Computed values

h-boron nitride, +1.2% [11-20] uniaxial strain by DFT (LDA) → cell volume per atom 8.7 A^3/atom [experimental value: unstrained BN (P63/mmc): volume = 9.04 Å³/atom (diffraction)]
Ni<sub>3</sub>Sn<sub>2</sub>Bi<sub>2</sub> [No. 12] by DFT (r2SCAN) → cell volume per atom 19.3 A^3/atom
Pb<sub>2</sub>HfSnO<sub>6</sub> [No. 99] by MACE-MPA-0 (machine-learned potential) → cell volume per atom 14.4 A^3/atom
Hg<sub>2</sub>Cd<sub>2</sub>S<sub>3</sub>Se [No. 156], -1.5% equibiaxial strain in (11-20) by DFT (r2SCAN) → cell volume per atom 26.3 A^3/atom
BiSbSeTe<sub>2</sub> [No. 160] by PBE+D3(BJ) → cell volume per atom 30.7 A^3/atom
NiZn<sub>3</sub> [No. 221] by PET-OMat-S (machine-learned potential) → cell volume per atom 13.1 A^3/atom
hexagonal diamond Si [P63/mmc], +1.5% biaxial strain in the (0001) plane by EDIP (force field) → cell volume per atom 20.5 A^3/atom [experimental value: unstrained Si (Fd-3m): volume = 20.02 Å³/atom (300 K, diffraction)]
ordered Hf<sub>0.25</sub>Ti<sub>0.75</sub>O<sub>2</sub> [No. 3], +2% equibiaxial strain in (001) by DFT (PBEsol) → cell volume per atom 10.9 A^3/atom
rock-salt zirconium mononitride, +1.5% equibiaxial strain in (001) by DFT (PBEsol) → cell volume per atom 12.1 A^3/atom [experimental value: unstrained ZrN (Fm-3m): volume = 11.99 Å³/atom (diffraction)]
gamma-cuprous iodide [No. 216] by PBE+D3(BJ) → cell volume per atom 27.0 A^3/atom [experimental value: volume = 29.08 Å³/atom (diffraction)]
Hf<sub>4</sub>Zr<sub>2</sub>CN<sub>5</sub> [No. 8] by MACE-MPA-0 (machine-learned potential) → cell volume per atom 11.9 A^3/atom
yttrium oxyselenide [No. 164] by DFT (PBEsol) → cell volume per atom 16.9 A^3/atom
Zn<sub>3</sub>Bi<sub>2</sub> [No. 224], at p = 3 GPa by DFT (PBEsol) → cell volume per atom 25.2 A^3/atom
KAlHf<sub>2</sub>O<sub>6</sub> [No. 225] by DFT (PBE) → cell volume per atom 14.0 A^3/atom
Sn<sub>2</sub>Ti<sub>2</sub>SSe<sub>7</sub> [No. 156] by rev-vdW-DF2 → cell volume per atom 23.8 A^3/atom
aluminum [No. 230] by DFT (LDA) → cell volume per atom 22.6 A^3/atom [experimental value: Al (Fm-3m): volume = 16.41 Å³/atom (diffraction)]